Computed values

[PBEsol] cubic HfO2 (space group Fm-3m): low-frequency dielectric constant = 33.8 [experiment: static permittivity = 22 (single crystal, 298 K, stabilized with 15% yttria)]
[PET-OMat-S (machine-learned potential)] HfN2Ta(11-20) slab (space group P-6m2), thickness t = 4.6 Å: E_surf = 2.11 J/m2
[PBEsol] In2Li2N8NbTa3 (space group C222): mean nearest-neighbour (NN) distance of niobium for a coordination number of 6 = 2.231 angstrom
[PBE] MgO (magnesium monoxide) (space group R-3m), N_O, -2.4% biaxial strain in the (111) plane, 1/16 doping: lattice parameter a = 2.931 angstrom, lattice constant c = 7.472 angstrom, ⟨d⟩ from the doped site to its 6 NNs = 2.117 angstrom, change in cell volume per atom = 0.770 %
[PET-OMat-S (machine-learned potential)] GeN8Si2Sn3 (space group Pm), Ge_Si^0 (site 2 of 2), 28-atom supercell, referenced to the pure elements: defect formation enthalpy ΔH_f = 2.06 eV
[PBEsol] TaNbN (space group P3m1) (remark: without LO-TO splitting): highest Γ-point phonon frequency = 559 1/cm
[rev-vdW-DF2] MoNbS8W2 (space group P3m1) (remark: doubtful): N(E) within ~0.4 eV of E_F = 0.189 states/eV per atom
[PBEsol] theta-aluminum(III) oxide: mean atomic volume = 9.4 Å³/atom [experiment: volume = 9.37 Å³/atom (diffraction)]
[r2SCAN] Al3Co(111) slab (space group Pm-3m), thickness t = 10.8 Å: calculated bandgap = 0.00 eV
[rev-vdW-DF2] CrMnP2S6 (space group C2), 2D form, thickness of 2 layers: N(E) within ~0.2 eV of E_F = 0.223 states/eV per atom, near-E_F spin polarization = -93.17 %, maximum site-projected spin moment = 3.938 μB
[revPBE] CuAu-ordered AsGa2P, H_i^0, 32-atom simulation cell (remark: doubtful: the moment doesn't fit the electron count, so bands are partly filled on this k-mesh): total spin moment per cell = 0.647 μB, maximum site-projected spin moment = 0.088 μB
[PET-OMat-S (machine-learned potential)] HfPt2Se5Te (space group Cm) (remark: doubtful: it relaxed to a cell whose proportions differ from the given one's by over 8%): mean atomic volume = 26.9 Å³/atom
[HSEsol] CdSSeZn (space group R3m), Cd_Zn^0, 28-atom simulation cell: calculated width of the largest electronic gap close to E_F = 2.229 eV, calculated HOMO-LUMO gap = 2.229 eV [experiment: Cd0.5Zn0.5S0.5Se0.5 (wurtzite, P63mc): band gap = 2.45 eV (film, 300 K, optical transmission)]
[PBE] CdO2Zn(11-20) slab (space group R3m), thickness t = 5.0 Å: EA = 4.56 eV
[PET-MAD-S 1.6 (machine-learned potential)] CN5Ti6 (space group C2/m): formation energy = -1.86 eV atom⁻¹
[r2SCAN] Al2InSb6Sc3 (space group P4mm): N(E) within ~0.4 eV of E_F = 0.385 states/eV per atom
[PBE] gamma-Ge3N4 (space group Fd-3m), C substituting for N, 1 in 16: lattice parameter a = 8.341 angstrom, ⟨d⟩ from the doped site to its 4 NNs = 2.006 angstrom, change in cell volume per atom = 0.985 %
[PET-OMat-S+D3(BJ) (machine-learned potential)] Al3As4In (space group P-43m): Γ-point frequency of the computational cell's topmost phonon branch = 363.6 1/cm
[PET-OMat-S (machine-learned potential)] AlAs3Ga2(11-20) slab (space group P3m1), thickness t = 6.0 Å: E_surf = 0.64 J/m2
[r2SCAN] CuAl2-type Ta2Ni (space group I4/mcm), Co substituting for Ni, 1 in 8: N(E) within ~0.4 eV of E_F = 0.840 states/eV per atom
[PBEsol] Ga2AlPAs2 (space group P3m1), (11-20) surface, 7.9 Å film: VBM depth below vacuum = 5.22 eV
[PBEsol] Au7Cs4Sn2 (space group R-3m): calculated bandgap = 0.00 eV
[PBE+D3(BJ)] half-Heusler lithium zinc nitride(110) slab, thickness t = 6.9 Å: EA = 2.35 eV
[PBEsol] MnSiSb2 (space group P3m1), (11-20) surface, 6.0 Å film: average nearest-neighbour interatomic distance = 2.573 angstrom, extent of the slab's atomic coordinates along the surface normal = 4.596 angstrom, minimum distance between any two atoms = 2.340 angstrom